First-principles data

| formula | space group | system | observed | theory | remark | result |
|---|---|---|---|---|---|---|
| vacancy-ordered double perovskite Cs2SnBr6 | Fm-3m | - | a = 10.8 Å | r2SCAN+rVV10 | - | lattice constant a 10.778 Å |
| LuNi2B2C | I4/mmm | - | Debye temperature = 360 K (calorimetric, specific heat) | vdW-DF2 | - | longitudinal speed of sound 5.56 km/s; transverse speed of sound 2.84 km/s; Debye temperature 419 K |
| Ba₂YInSe₅ | Cmc2₁, No. 36 | - | - | PBE0 | - | energy of formation -1.9 eV per atom |
| Li₂In₂GeSe₆ | Cc, No. 9 | - | - | revPBE | - | energy of formation -0.7 eV per atom |
| zinc-blende HgTe | - | - | a = 6.43 Å (zincblende, 298 K) | BEEF-vdW | - | lattice constant a 6.739 Å |
| CuCrO₂ | R-3m, No. 166 | - | bulk modulus = 156 GPa (3-layer polytype, powder, synchrotron XRD in diamond anvil cell) | r2SCAN | - | bulk modulus 173 GPa |
| CsCuS₆ | P-1, No. 2 | - | band gap = 2.2 eV | r2SCAN-L | - | theoretical least direct gap 1.16 eV |
| famatinite-type Cu₃SbSe₄ | - | - | formation enthalpy = -178.6 kJ/mol, or -0.2314 eV/atom (powder, 298 K, EMF) | revPBE | - | energy of formation -0.2 eV per atom |
| Heusler Co₂VGa | - | - | - | PBE+D3 | - | spin moment of Co 0.92 μB; spin moment of V 0.22 μB |
| zinc-blende AlN | - | - | AlN (P63mc): formation enthalpy = -76.1 kcal/mol (298 K, dissociation pressure) | LDA | - | energy of formation -1.7 eV per atom |
| scheelite-type BaWO₄ | - | at the r²SCAN equilibrium geometry | - | r2SCAN with independent particles and HSE06's gap, where absorption reaches 1 per μm | - | theoretical optical gap 6.43 eV |
| orthorhombic PbCl₂ | - | - | formation enthalpy = -359.5 kJ/mol, or -1.242 eV per atom (at 298 K) | MACE-MPA-0 (a learned potential that was trained on PBE), at its own relaxed structure and not DFT's | - | energy of formation -1.2 eV per atom |
| nickelphosphide (Ni₃P) | - | - | - | r2SCAN+rVV10 | - | elastic constant C33 310 GPa; elastic constant C44 71.1 GPa; elastic constant C66 84.4 GPa |
| tetragonal zircon BiVO₄ | I4₁/amd, No. 141 | - | BiVO4 (C2/c): bulk modulus = 150 GPa | PBE0 | - | bulk modulus 123 GPa |
| stibnite Sb2S3 | Pnma | - | band gap = 1.72 eV (stibnite) | PBE0 | - | theoretical band gap 2.6 eV |
| gamma′-Fe4N | Pm-3m | - | formation enthalpy = -10.9 kJ/mol (298 K) | vdW-DF-cx | - | energy of formation -0.1 eV per atom |
| 2H-MoSe₂ | P6₃/mmc, No. 194 | - | - | optB88-vdW | - | volume 21 Å³ per atom |
| GdPd | Cmcm | - | - | PBE | - | spin moment of Gd 6.98 μB |
| Li2MoO3(TeO3) | P21/c | - | - | SCAN | - | theoretical band gap 3.3 eV |
| SnP₂S₆ | R3, No. 146 | - | a = 5.999, c = 19.424 Å (layered rhombohedral R3, hexagonal setting) | r2SCAN | - | lattice constant a 6.068 Å; lattice constant c 20.300 Å |
| ilmenite NaBiO₃ | - | - | volume = 14.30 Å³/atom (diffraction) | PBEsol | - | volume 15 Å³ per atom |
| fluorite-type SrCl2 | Fm-3m | - | - | revTPSS | without LO-TO splitting | top optical phonon 176 cm⁻¹ |
| cubic Laves phase ZrCo₂ | - | - | volume = 13.89 Å³/atom (diffraction) | vdW-DF2 | - | volume 15 Å³ per atom |
| Ba₂V₂Te₂O₁₁ | P2₁/m, No. 11 | - | volume = 16.18 Å³/atom (293 K, diffraction) | BLYP | - | volume 18 Å³ per atom |
| perovskite KTaO₃ | - | - | formation enthalpy = -1408 kJ/mol (perovskite, powder, calorimetry) | HSE06 | - | energy of formation -2.7 eV per atom |
| parascandolaite (KMgF₃) | - | - | volume = 12.67 Å³/atom (diffraction) | vdW-DF-cx | - | volume 13 Å³ per atom |
| TlBiTe₂ | R-3m, No. 166 | lattice parameters and atomic positions from r2SCAN+rVV10 | - | B3LYP | - | theoretical band gap 1.1 eV |
| Cr₂₃C₆ | Fm-3m, No. 225 | - | - | vdW-DF2 | - | spin moment of Cr 0.00 μB |
| defect chalcopyrite HgGa2Se4 | I-4 | - | a = 5.715, c = 10.78 Å (defect chalcopyrite, 298 K) | revPBE | - | lattice constant a 5.965 Å; lattice constant c 11.122 Å |
| cubic CaZrO₃ | Pm-3m, No. 221 | - | - | vdW-DF2 | - | theoretical band gap 3.3 eV |
| AlB2-type MnB₂ | - | - | Debye temperature = 632 K (calorimetric, low-temperature specific heat) | revPBE+D3 | - | longitudinal speed of sound 9.39 km/s; transverse speed of sound 5.74 km/s; Debye temperature 960 K |
| tetragonal TlInSe₂ | I4/mcm, No. 140 | - | C33 = 83.54 GPa (single crystal, ultrasonic pulse-echo overlap), C44 = 11.88 GPa (single crystal, ultrasonic pulse-echo overlap), C66 = 11.24 GPa (single crystal, ultrasonic pulse-echo overlap) | revTPSS | - | elastic constant C33 77.8 GPa; elastic constant C44 15.2 GPa; elastic constant C66 12.2 GPa |